DFT results

GGA-PBE gives CePd2P2 in I4/mmm (remark: without LO-TO splitting) a highest zone-center phonon frequency of 399 cm⁻¹.
GGA-PBEsol predicts that CoFeN2 in P-4m2, tetragonal (under biaxial strain of +2.4% in the (001) plane) (remark: without LO-TO splitting) has a highest zone-center phonon frequency of 661 cm⁻¹.
PET-OMAD-S (machine-learned potential) predicts that PbTiN2 in P4/nmm, tetragonal (remark: without LO-TO splitting) has a highest zone-center phonon frequency of 673 cm⁻¹.
Measurements on unstrained HfSiO4 (I41/amd) find a highest zone-centre phonon of 1022 cm⁻¹ (powder, Raman spectroscopy). r²SCAN gives HfSiO4 in P-6m2 (+2% biaxial strain in the (10-10) plane, other dimensions held) (remark: without LO-TO splitting) a highest zone-center phonon frequency of 1121 cm⁻¹.
GGA-PBEsol gives a sheet of HfZrSn2Se8 (+2.4% uniaxial strain in its plane, at right angles to a shortest lattice vector, other dimensions held) (remark: without LO-TO splitting) a highest zone-center phonon frequency of 230 cm⁻¹.
MACE-MPA-0 (machine-learned potential) gives CrTaN2 in R-3m, rhombohedral (remark: without LO-TO splitting) a highest zone-center phonon frequency of 529 cm⁻¹.
MACE-MPA-0 (machine-learned potential) predicts that a freestanding sheet of VSeTe (remark: without LO-TO splitting) has a highest zone-center phonon frequency of 276 cm⁻¹.
MACE-MPA-0 (machine-learned potential) gives LiSbSe2 in P3m1 (remark: without LO-TO splitting) a highest zone-center phonon frequency of 202 cm⁻¹.
DFT-LDA predicts that Ga3P2As in P3m1 (on the lattice of In3P2As) (remark: without LO-TO splitting) has a highest zone-center phonon frequency of 287 cm⁻¹.
PET-MAD-S 1.6 (machine-learned potential) gives CsCl-type ruthenium monoaluminide (under uniaxial strain of +1.6% in the [001] direction, other dimensions fixed) (remark: without LO-TO splitting) a highest zone-center phonon frequency of 311 cm⁻¹.
PET-OMat-S (machine-learned potential) gives Ga2Cu in P4/mmm, tetragonal (remark: without LO-TO splitting) a highest zone-center phonon frequency of 223 cm⁻¹.
When unstrained AuAgTe4 (P2/c) is measured, the highest zone-centre phonon is 158 cm⁻¹ (300 K, polarized Raman). GGA-PBEsol gives AuAgTe4 in P2/c, monoclinic (-0.75% uniaxial deformation along [010]) (remark: without LO-TO splitting) a highest zone-center phonon frequency of 168 cm⁻¹.